Calculated properties

With DFT (r2SCAN), we obtain for a two-dimensional crystal of Hf$_2$SiAsTe$_2$ (P$\bar{4}$m2, #115) (1 monolayer) a work function Φ of 4.50 eV.
Calculations on RuNi$_8$ (I4/mmm, #139) with MACE-MPA-0 (machine-learned potential) yield a C44 of 133.8 GPa, a Poisson's ratio (Voigt–Reuss–Hill average) of 0.303, a polycrystalline longitudinal sound velocity of 6.099 km/s, a transverse acoustic velocity v$_T$ in polycrystalline form of 3.245 km/s and a Debye temperature from elastic constants of 480.7 K.
With r²SCAN+D3(BJ)-ATM, we obtain for a P atom occupying an O lattice site (5-fold site) in palmierite-type strontium orthovanadate (1 out of 32) a substitution energy of 6.58 eV.
Calculations on a Pd atom occupying a Pt lattice site (site 4 of 4) in Pt$_9$CuSn$_2$ (P4/mmm, #123) (1 out of 18) with SG4 yield an average DOS within approximately ±0.4 eV of the Fermi level of 0.774 states/eV per atom.
With SOGGA, we obtain for the (110) surface of RuIr2NiAl4 (P4mm) (10.5 Å film) a computed E$_{gap}$ of 0.00 eV.
Calculations on a two-dimensional crystal of InSiTe$_3$ with hybrid DFT (HSE06) yield an electron affinity of 4.18 eV.
Calculations on PbCdSe$_2$(10$\bar{1}$0) (P6$_3$mc, #186) (3.7 Å thick film) with rev-vdW-DF2 yield a computed minimum direct band gap of 1.446 eV.
Calculations on KInF$_3$ (R$\bar{3}$, #148) with vdW-DF yield a formation energy of -2.77 eV/atom.
With PET-MAD-S 1.6 (machine-learned potential), we obtain for Cu3Au-type NbIr$_3$ a formation energy of -0.67 eV/atom.
With HISS, we obtain for the (11-20) surface of NiCuAl3 (R3m) (5.5 Å film) (remark: doubtful) an average DOS within approximately ±0.2 eV of the Fermi level of 0.287 states/eV per atom.
With rev-vdW-DF2, we obtain for a Br atom occupying a Se lattice site in Hf$_2$TiS$_4$Se$_2$ (P$\bar{3}$m1, #164) (1 out of 8) a substitution energy of -0.41 eV.
With HISS, we obtain for neutral interstitial N in HfNb$_2$VN$_4$ (P3m1, #156) (periodic cell with 32 atoms) an average DOS within approximately ±0.4 eV of the Fermi level of 0.235 states/eV per atom.
With PET-OMat-S (machine-learned potential), we obtain for a Sn atom occupying a Bi lattice site in K$_4$Na$_2$AsBi (P$\bar{6}$m2, #187) (1 out of 4) a substitution energy of 1.24 eV.
With hybrid DFT (HSE06), we obtain for CoPdCuSn (P3m1, #156) an average DOS within approximately ±0.4 eV of the Fermi level of 0.375 states/eV per atom.
Calculations on SrVZnF$_6$(11$\bar{2}$0) (P312, #149) (10.8 Å thick film) with r²SCAN+rVV10 yield a largest atomic spin magnetic moment of 2.424 μ_B.
With DFT (r2SCAN), we obtain for neutral antisite Zn on the Cd sublattice in CdZn$_3$Te$_4$ (P1, #1) (periodic cell with 32 atoms) a mean outward NN displacement Δr around the defect of -0.144 angstrom and a maximum displacement of a host atom from its unrelaxed position of 0.157 angstrom.
With DFT (r2SCAN), we obtain for Ag8Al3 (C2/m) a formation energy of -0.04 eV/atom.
Calculations on Ti substituting for Ta in TaWMoP3 (R3) (1 in 4) with DFT-PBEsol yield a substitution energy of -0.73 eV.
Calculations on HfTi$_2$VSe$_8$ (P2/m, #10) with BEEF-vdW yield an average DOS within approximately ±0.4 eV of the Fermi level of 0.426 states/eV per atom, a spin polarization near E$_F$ of 54.51 % and a largest atomic spin magnetic moment of 1.326 μ_B.
Calculations on Sc$_2$Pd$_2$Ge$_3$(010) (Cmcm, #63) (8.8 Å thick film) with DFT (r2SCAN) yield a work function Φ of 4.53 eV.
Calculations on YCu$_4$Ga$_6$ (P$\bar{6}$m2, #187) with DFT (r2SCAN) yield a lattice parameter along the a axis of 7.029 angstrom and a lattice parameter c of 3.979 angstrom.
Calculations on FeB (Cmcm) with PET-OMat-S (machine-learned potential) yield a volume per atom of 8.0 A^3/atom. Experimentally, FeB (Pnma) has a volume of 8.23 Å³/atom (300 K, diffraction).
Calculations on a neutral vacancy on the Hg sublattice (next to 1 Se and 3 Te) in CdHg$_3$Se$_2$Te$_2$ (R3m, #160) (32-atom supercell, referenced to the pure elements) with WC (remark: doubtful: it includes the strain energy of another functional's geometry) yield a defect formation enthalpy ΔH$_f$ of 1.35 eV.
With DFT (r2SCAN), we obtain for a neutral Mn vacancy in Mn2AuN (R-3m) (28-atom cell, from the pure elements) a defect formation enthalpy ΔH$_f$ of 1.42 eV.